Within r2SCAN meta-GGA, ordered Hf0.25Zr0.75Si2 (Cm) (Imm2 configuration) is found to have a length of lattice vector a of 7.362 Å, a lattice parameter b of 7.318 Å, a cell parameter along the c axis of 7.623 Å, a D_calc of 5.640 g/cc and an average nearest-neighbor distance of 2.565 Å.

Within v2-sregTM, Ca2MgNi4Al3 (P-4m2) is found to have a density of states N(E) averaged over approximately E_F ± 0.2 eV of 0.585 states/eV per atom.

Within PET-OMat-S (machine-learned potential), PdCo6 (C2/m) is found to have a modulus of rigidity (Hill average) of 85.34 GPa, a Young's modulus (Voigt–Reuss–Hill average) of 221.1 GPa, a ν (Hill average) of 0.296, a longitudinal acoustic velocity (polycrystalline average) of 5.588 km s⁻¹, a v_t (polycrystal) of 3.010 km s⁻¹ and a Debye temperature from elastic constants of 442.1 K.

Within WC, CaC2 (I4/mmm) is found to have a directionally averaged hole effective mass (harmonic mean) of 2.593 m_e.

Within r2SCAN meta-GGA, MoNbV2C3 (R3m) is found to have a D_calc of 7.185 g/cc, an average nearest-neighbor distance of 2.080 Å, a length of lattice vector a of 2.996 Å, a cell parameter along the c axis of 29.15 Å and a mean Mo-site bond distance (CN = 3) of 2.084 Å.

Within HSE06+D3(BJ), ordered Hf0.5Ti0.5Te2 (P2/c) is found to have a density of states N(E) averaged over approximately E_F ± 0.4 eV of 0.250 states/eV per atom.

Within r2SCAN meta-GGA, Ag3AlF8 (C222) (-1% uniaxial strain along [100]) is found to have a volume of 15.3 Å3/atom.

NbW8 (I4/mmm) was studied in r2SCAN meta-GGA, where its density of states N(E) averaged over approximately E_F ± 0.2 eV equals 0.381 states/eV per atom.

Measurements on C5H4N2O3S2 (P-1) find a volume of 11.38 Å³/atom (293 K, diffraction). Within r2SCAN+D3(BJ), C5H4N2O3S2 (P-1) (remark: doubtful: the cell isn't fully relaxed) is found to have a volume of 10.8 Å3/atom.

Within r2SCAN+D3(BJ), XeF2 (I4/mmm) (uniaxial strain ∥ [001]: +1.5%) is found to have a calculated bandgap energy of 3.20 eV.

IrCr2BiO8 (Cmmm) was studied in r2SCAN meta-GGA (remark: doubtful), where its length of lattice vector a equals 6.466 Å, its lattice parameter b equals 6.501 Å, its cell parameter along the c axis equals 6.297 Å, its D_calc equals 7.944 g/cc and its average nearest-neighbor distance equals 1.968 Å.

GaAl4As5 (I-4m2) was studied in DFT (PBEsol), where its directionally averaged hole effective mass (harmonic mean) equals 0.203 m_e, its modulus of rigidity (Hill average) equals 40.09 GPa, its Young's modulus (Voigt–Reuss–Hill average) equals 101.4 GPa, its ν (Hill average) equals 0.264 and its calculated Vickers hardness (empirical relation) equals 6.053 GPa.

Within WC, LaFe2Ge (P6_3/mmc) (remark: doubtful: it includes the strain energy of another functional's geometry) is found to have a formation energy from the elements of -0.17 eV atom⁻¹.

Within DFT-LDA, Sb2Se2Te (R-3m) (uniaxial strain ∥ [11-20]: +1%) is found to have an E_strain of 0.490 meV per atom and a uniaxial stress (tension positive) of 0.599 GPa.

Pd6Se (R-3m) (uniaxial strain ∥ [1-100]: -2%) was studied in r2SCAN meta-GGA (remark: doubtful: the average over energy may be far from the value at the Fermi level itself, and can even change the other way), where its density of states N(E) averaged over approximately E_F ± 0.2 eV equals 0.808 states/eV per atom.

Within DFT (PBEsol), TiMoPt4 (Pmmm) is found to have a density of states N(E) averaged over approximately E_F ± 0.2 eV of 0.603 states/eV per atom.

MgVF6 (I4/mmm) was studied in r2SCAN meta-GGA, where its total magnetic moment per atom equals 0.12 μB per atom.

C2H7N3O2 (P-1) was studied in r2SCAN+rVV10, where its electron effective mass equals 3.08 m_e.

Within r2SCAN meta-GGA, MgAg2ZrSe4 (I-4) is found to have a calculated bandgap energy of 1.96 eV.

ZnZr (Pm-3m) was studied in r2SCAN meta-GGA, where its formation energy from the elements equals -0.33 eV atom⁻¹.

Experiment gives unstrained Kr (solid, Fm-3m) a band gap of 11.7 eV. Within DD-RSH-CAM, Kr (Fm-3m) (+1% biaxial strain in the (111) plane) is found to have a calculated bandgap energy of 12.57 eV.

Within DFT (PBEsol), H2TaNbO6 (R3) is found to have a calculated minimum direct band gap of 2.860 eV.

Within PET-MAD-S 1.6 (machine-learned potential), ZnHgSeTe (P3m1) is found to have a volume of 28.9 Å3/atom.

Within PET-OMat-S (machine-learned potential), LaSb2 (P4/nmm) is found to have a volume of 30.6 Å3/atom.

Within r2SCAN meta-GGA, RbNiSe2 (C2/c) (remark: doubtful: it includes the strain energy of another functional's geometry) is found to have a formation energy from the elements of -0.68 eV atom⁻¹.

Experimentally, FePt (P4/mmm) has a net moment of 1.7 μB/atom. L10 FePt was studied in r2SCAN+SOC, where its total magnetic moment per atom equals 1.76 μB per atom.

Ti2NbVO8F2 (Cm) (in the Zr2NbVO8F2 lattice) was studied in r2SCAN meta-GGA (remark: doubtful), where its directionally averaged hole effective mass (harmonic mean) equals 4.049 m_e.

Ti3Cu (Pm-3m) was studied in EAM (force field) (remark: without LO-TO splitting), where its maximum zone-center phonon frequency (no LO-TO splitting) equals 299 1/cm.

WTaMoRu5 (Cm) was studied in HSE06 hybrid DFT, where its volume equals 14.4 Å3/atom.

LiFeHfTiO6 (R3) was studied in r2SCAN meta-GGA, where its formation energy from the elements equals -2.84 eV atom⁻¹.

Within r2SCAN meta-GGA, Nb5Ni (Cmmm) (uniaxial strain ∥ [001]: +1%) is found to have a longest center-to-vertex distance in the Nb coordination polyhedron of 3.332 Å and an average strain perpendicular to the loading direction of -0.339 %.

Within DFT (PBEsol), RbNaMnH6 (F-43m) is found to have a volume of 14.0 Å3/atom.